- NiAs-type barium oxide (P63/mmc), at 12 gigapascals: DFT (LDA) volume 17.2 Å³/atom
- MoCu2Se4 (I-42m): DFT-HSE06 onset of strong absorption (10 per μm) 2.139 eV, reflectance at 589 nm 36.87 %, refractive index at 589 nm 4.057, extinction coefficient at 589 nm 0.363, refractive index at 193 nm 1.648, extinction coefficient at 193 nm 1.544
- La4AsPTe2 (Pmm2), -3% (001) biaxial strain, out-of-plane dimension fixed: r2SCAN+SOC density of states within about 0.2 eV of the Fermi level 0.321 states/eV per atom
- Rb2SnSb2 (Ibam): DFT-PBEsol transverse speed of sound in a polycrystal 1.096 km/s, elastic Debye temperature 105.3 K
- gallium antimonate (P1): DFT-PBEsol formation energy -1.56 eV/atom
- Mg2AsN3 (Cmce): DFT-r2SCAN electron effective mass 0.26 m_e
- OsMnSi2 (P21), at 12 gigapascals: DFT-PBEsol density of states within about 0.2 eV of the Fermi level 0.654 states/eV per atom, spin polarisation near the Fermi level -23.26 %, largest spin moment on one atom 0.610 μB
- Nb7TaN4 (P3m1): DFT-PBEsol formation energy -0.95 eV/atom
- Al8PAs4Sb3 (R3m): DFT-r2SCAN hole mass (harmonic mean over directions) 0.308 m_e
- SnGe3O8 (C2/m): DFT (LDA) formation energy -1.93 eV/atom
- NaSc2SbO6 (R3): DFT (LDA) (remark: doubtful) hole mass (harmonic mean over directions) 4.486 m_e
- L12 CrPt3 (Pm-3m): HSE12s magnetic moment 0.82 μB/atom [expt.: saturation moment per atom 0.63 μB (spontaneous magnetization)]
- LaAu2CdGa2 (P-3m1): DFT-PBEsol calculated band gap 0.00 eV
- Pd3Y2Zn (P4/mmm), +2% biaxial strain parallel to (001): DFT-r2SCAN (remark: doubtful: the k-mesh, or the interpolation on it, may be too coarse) lattice constant a 3.502 Å, lattice constant c 9.500 Å, mean distance to the nearest neighbour 2.863 Å, shortest distance from Pd to its first shell of neighbours 2.682 Å, longest distance from Pd to its first shell of neighbours 3.024 Å, strain normal to the (001) plane -1.575 %
- δ-vanadyl phosphate: DFT-HSE06 calculated band gap 3.42 eV
- Nb2PtSe6 (C2/m): DFT (LDA) (remark: doubtful: it includes the strain energy of another functional's geometry) formation energy -0.70 eV/atom
- InFe2Si (P4/mmm), FM spin arrangement: HISS density of states within about 0.4 eV of the Fermi level 0.316 states/eV per atom, spin polarisation near the Fermi level -35.06 %, largest spin moment on one atom 2.417 μB
- ZrTiO4 (Pmmm), -2.4% uniaxial strain along [010]: DFT-PBEsol hole mass (harmonic mean over directions) 2.053 m_e, energy relative to the unstrained cell 8.692 meV/atom, uniaxial stress, positive in tension -9.806 GPa
- Ruddlesden–Popper Cd2K3F7: DFT (LDA) volume 16.5 Å³/atom
- Co2UP2 (P4/nmm): DFT-PBEsol formation energy -0.89 eV/atom
- Pt2Nb3Ti3 (Pmm2): DFT-PBEsol (remark: without LO-TO splitting) highest zone-center phonon 337 cm-1
- AuCsBr2 (P4/nmm): PBEsol+D3(BJ) hole mass (harmonic mean over directions) 1.093 m_e, elastic constant C11 32.53 GPa, elastic constant C12 27.81 GPa, elastic constant C13 14.78 GPa, elastic constant C33 55.20 GPa
- SnTi4SiC2 (P-6m2), -0.5% [11-20] uniaxial strain: DFT-r2SCAN lattice constant a 3.110 Å, lattice constant c 13.25 Å, density 5.437 g/cm³, mean distance to the nearest neighbour 2.294 Å, shortest distance from Sn to its first shell of neighbours 2.947 Å, longest distance from Sn to its first shell of neighbours 3.110 Å
- Sc5PtAu4 (P4/mmm): DFT-r2SCAN density of states within about 0.2 eV of the Fermi level 0.634 states/eV per atom